Q: What does SevenNet-0 (machine-learned potential) give for orthorhombic Fe₆In₂SnPb₃ (space group Imm2, orthorhombic) (at 6 GPa) (remark: not the ground state)?
A: The cell volume per atom is 18.2 A^3/atom.

Task: estimate the r2SCAN+D3(BJ) result for triclinic C₁₀H₈BCl₂N₂ (space group P1̄, triclinic).
Answer: formation enthalpy -0.23 eV per atom

Q: What does GGA-PBEsol give for triclinic Fe₃As₂O₈ (space group P1̄, triclinic)?
A: The formation enthalpy is -1.07 eV per atom.

Task: estimate the MACE-MPA-0 (machine-learned potential) result for Cd3Hg2Se2Te3 (space group Cm).
Answer: cell volume per atom 34.4 A^3/atom

Q: What does PET-OMat-S (machine-learned potential) give for monoclinic Ni₂BC (space group Pm, monoclinic)?
A: The cell volume per atom is 8.1 A^3/atom.

Task: estimate the HSE result for cubic MgTe (space group F4̄3m, cubic).
Answer: onset energy of strong light absorption (abs. coeff. 10/μm) 4.279 eV, reflectance at 589 nm 16.31 %, n at 589 nm 2.355, imaginary part of the refractive index at 589 nm 0.000, n at 193 nm 2.033 and imaginary part of the refractive index at 193 nm 1.638

Q: What does r²SCAN give for tetragonal CaPt₂GaSi (space group P4/nmm, tetragonal)?
A: The lattice parameter a is 4.184 angstrom, the c is 10.29 angstrom, the calculated density is 9.736 g/cc and the mean NN distance is 2.582 angstrom.

Q: What does HSE give for tetragonal Sr₄PBiS (space group I4mm, tetragonal)?
A: The computed band gap is 1.05 eV.

Q: What does r²SCAN give for cubic Au₃Ge (space group Pm3̄m, cubic)?
A: The D(E) averaged from about 0.2 eV below to about 0.2 eV above EF is 0.284 states/eV per atom, the avg. Fermi velocity vF is 9.500 10⁵ m/s, the arithmetic mean of the Voigt and Reuss shear moduli is 2.75 GPa, the isotropic Young's modulus in the Voigt–Reuss–Hill (VRH) scheme is 8.18 GPa, the relative total energy (Pmmn phase taken as zero) is 49.17 meV/atom and the Hill-averaged Poisson ratio is 0.489.

Q: What does GW (G0W0@r2SCAN) give for β-quartz GeO₂?
A: The computed band gap is 6.58 eV.
Experiment gives GeO2 (rutile, P42/mnm) a band gap of 4.68 eV (10 K, optical absorption).

Q: What does r2SCAN-L give for tetragonal MgLi₂SnS₄ (space group I4̄2m, tetragonal)?
A: The formation enthalpy is -1.20 eV per atom.

Task: estimate the HSE result for trigonal Ga₃Al₅N₇As (space group P3m1, trigonal) (remark: doubtful: it includes the strain energy of another functional's geometry).
Answer: formation enthalpy -1.01 eV per atom

Q: What does r²SCAN give for trigonal B₂Al₂NP₃ (space group P3m1, trigonal) (+0.5% uniaxial strain along [11-20]) (remark: doubtful: the gap is so narrow that the bands may be crossed or inverted)?
A: The computed minimum vertical band gap is 0.028 eV.

Q: What does GGA-PBEsol give for tetragonal Na₂FeSnSe₄ (space group I4̄, tetragonal) (remark: not the ground state)?
A: The formation enthalpy is -0.55 eV per atom.

Q: What does optPBE-vdW give for monoclinic PdAg₂Sn₄ (space group C2/m, monoclinic)?
A: The D(E) averaged from about 0.2 eV below to about 0.2 eV above EF is 0.417 states/eV per atom.

Task: estimate the SevenNet-0 (machine-learned potential) result for tetragonal InAl₄Sb₂As₃ (space group I4̄m2, tetragonal).
Answer: formation enthalpy -0.31 eV per atom